First-principles data

Crystal & Symmetry & Case & Functional & Remark & Mean atomic volume [Å³ per atom] & observed \\
\hline
AlFe2Si & P4/mmm, No. 123 & - & SCAN & - & 10.6 & - \\
TiRu2RhAl2 & P2/m & - & MACE-MPA-0 (machine-learned potential) & - & 13.9 & - \\
ferroelectric NbLiO3 & - & (0001) plane strained biaxially by +1% & r²SCAN+rVV10 & - & 10.6 & unstrained NbLiO3 (R3c): volume 10.62 Å³/atom (diffraction) \\
Be8Se7O & P3m1 & - & vdW-DF3-opt2 & - & 15.6 & - \\
In3GaO6 & R3 & - & DFT (r2SCAN) & - & 11.9 & - \\
VTiO3 & R3c, No. 161 & - & PET-OMat-S (machine-learned potential) & not the ground state & 10.9 & - \\
CsCu2BiCl6 & R-3 & - & r²SCAN+D4 & - & 32.6 & - \\
Au & - & [001] axis strained uniaxially by +1.5% & OFR2 & doubtful: the k-mesh, or the interpolation on it, may be too coarse & 17.2 & unstrained Au (Fm-3m): volume 16.88 Å³/atom (293 K, diffraction) \\
LaMgNO & P4/mmm, No. 123 & - & DFT (PBEsol) & - & 15.1 & - \\
Sr2Ge & Fm-3m, No. 225 & - & DFT (r2SCAN) & - & 37.3 & Sr2Ge (Pnma): volume 33.67 Å³/atom (diffraction) \\
SnHg2GeAs4 & I-4, No. 82 & - & PET-MAD-S 1.6 (machine-learned potential) & - & 26.9 & - \\
As2SSe2 & R-3m & -2.25% biaxial strain in the (0001) plane & SevenNet-l3i5+D3(BJ) (machine-learned potential) & - & 20.9 & - \\
ZnS & P63mc, No. 186 & (0001) plane strained biaxially by +3% & SevenNet-0 (machine-learned potential) & - & 21.1 & unstrained ZnS (16-layer polytype, P63mc): volume 19.78 Å³/atom (diffraction) \\
AlAu6Zr & P4/mmm, No. 123 & - & rMS-RPBEl & - & 17.5 & - \\
GaPtNiCa2 & Cm, No. 8 & - & DFT (PBEsol) & - & 19.7 & - \\
Rh4YMg & F-43m, No. 216 & - & DFT (r2SCAN) & - & 16.7 & - \\
LaVO4 & I41/a & - & PET-OMAD-S (machine-learned potential) & - & 13.6 & LaVO4 (P21/c): volume 13.90 Å³/atom (293 K, diffraction) \\
Ir2CoTa & I-4m2, No. 119 & - & MS-B86bl & - & 13.8 & - \\
Hg4CdSe3Te2 & Imm2, No. 44 & (001) plane strained biaxially by -0.8% & Stillinger-Weber (force field) & - & 30.1 & - \\
PtAl & P3m1 & - & OFR2 & - & 15.0 & - \\
AuLuBa2O6 & Fm-3m, No. 225 & - & DFT (PBEsol) & - & 14.1 & - \\
SnAuNi & I4/mmm, No. 139 & [100] axis strained uniaxially by +0.75% & DFT-LDA & - & 16.7 & - \\
SnGa2Sr3Ge & Imm2, No. 44 & - & hybrid DFT (HSE06) & - & 29.5 & - \\
RbHS & Cmcm, No. 63 & - & BEEF-vdW & - & 28.0 & - \\
Sc2CSb & P63/mmc & - & AM05 & - & 17.5 & - \\
Ti2YN3 & I4/mmm, No. 139 & 4.5 GPa & DFT-LDA & - & 10.6 & - \\
AlPdGa & P-6m2 & - & hybrid DFT (HSE06) & - & 15.5 & - \\
In2BiSbO8 & Immm & - & HISS+SOC & - & 12.4 & - \\
CuTa5 & C2/m, No. 12 & - & DFT (r2SCAN) & - & 17.1 & - \\
WCrV & Fmm2, No. 42 & - & DFT (r2SCAN) & - & 13.4 & - \\
W4TiTa3 & Cmmm, No. 65 & - & DFT (PBEsol) & - & 16.3 & - \\
In & P63/mmc & started as P63/mmc & DFT (r2SCAN) & - & 26.4 & In (I4/mmm): volume 25.49 Å³/atom (diffraction) \\